[r²SCAN] tetragonal Ag2Pt5Mg (space group P4/mmm): magnetic moment per atom = 0.00 μB/atom
[r²SCAN] orthorhombic Zn2Cd3Mg7As8 (space group Pmm2): calculated smallest direct gap = 0.85 eV
[r²SCAN] orthorhombic TaZr3Ca23RbO32 (space group Amm2): density = 3.72 g/cm3, ΔE vs. competing phases = 35 meV/atom, E_coh = 6.00 eV per atom
[r²SCAN] trigonal ZrHfCS (space group P-3m1): magnetic moment per atom = 0.00 μB/atom
[r²SCAN] tetragonal Ga10ZnPdTi4 (space group P4/mmm): volume per atom = 15.2 Å^3/atom
[r²SCAN] ScMg2 (space group P-3m1) (remark: the magnetic order is undecided): magnetic moment per atom = 0.18 μB/atom
[r²SCAN+U] CuNbO3 (space group C2/m): density = 4.69 g/cm3, ΔE vs. competing phases = 40 meV/atom
[r²SCAN+U] monoclinic W2ZnK3O9 (space group P21/c): largest atomic magnetic moment = 0.78 μB, volume magnetization μ0M = 0.00 T, lowest energy among non-FM spin configurations, referenced to FM = -5 meV per magnetic atom
[r²SCAN] hexagonal Zr2ScN2Te (space group P63/mmc): magnetic moment per atom = 0.00 μB/atom
[HSE06, as a correction to r²SCAN+rVV10] trigonal Zn2NiB2F14 (space group P-3), (0001) face: ionisation potential at the HSE06 level = 12.45 eV, depth of the HSE06 conduction band minimum below the vacuum level = 9.01 eV
[r²SCAN] orthorhombic AuThH (space group Cmcm), (100) face: surface energy per unit area = 1.39 J/m²
[HSE] orthorhombic YNa2F5 (space group Cmcm): calculated energy band gap = 8.62 eV
[HSE] BiIn15Mo8O48 (space group Cmm2): calculated energy band gap = 1.94 eV
[HSE] orthorhombic tellurium(VI) oxide (space group Cmcm): calculated smallest direct gap = 2.65 eV, calculated band-gap energy (incl. SOC) = 2.65 eV, density = 5.49 g/cm3, ΔE vs. competing phases = 13 meV/atom; vs experimental value: TeO3 (VF3-type rhombohedral (phase I, beta-TeO3), R-3c): band gap 3.25 eV (powder); TeO3 (amorphous, α): density 5.075 g/cm³ (289 K)
[r²SCAN] cubic Ga2RuMg (space group Fm-3m): density = 7.43 g/cm3, ΔE vs. competing phases = 220 meV/atom, E_coh = 3.57 eV per atom, DOS(EF) = 0.55 per eV per atom
[r²SCAN] tetragonal dinickel boride (space group I4/mcm), (312) face, no spin: work function = 5.10 eV
[r²SCAN] triclinic AuNa7Si4O12 (space group P1): modulus of elasticity in shear = 27 GPa, E = 69 GPa
[HSE] rhombohedral CrSc3O6 (space group R-3): calculated smallest direct gap = 5.03 eV
[the study of a defect (r²SCAN+rVV10, against HSE06's band edges)] orthorhombic AgCaSF (space group Ibam), calcium-site sodium (NaCa): defect formation energy E_f (EF at midgap, most favorable chemical potentials) = -0.24 eV
[r²SCAN] Co2ZrGe (space group Fm-3m): volume per atom = 13.7 Å^3/atom
[r²SCAN] Fe2Co4ZnAl (space group P4/mmm): largest atomic magnetic moment = 2.94 μB, volume magnetization μ0M = 1.37 T, absolute value of the spin polarization at EF = 48 %, lowest energy among non-FM spin configurations, referenced to FM = 207 meV per magnetic atom
[r²SCAN] tetragonal Lu2Si3O3N4 (space group P-421m), (101) face: surface energy per unit area = 1.68 J/m²
[r²SCAN] orthorhombic Zr2CaO4 (space group Cmcm), (130) face: surface energy per unit area = 1.02 J/m²
[HSE] tetragonal TiScCuSe2S2 (space group P4122): calculated energy band gap = 0.56 eV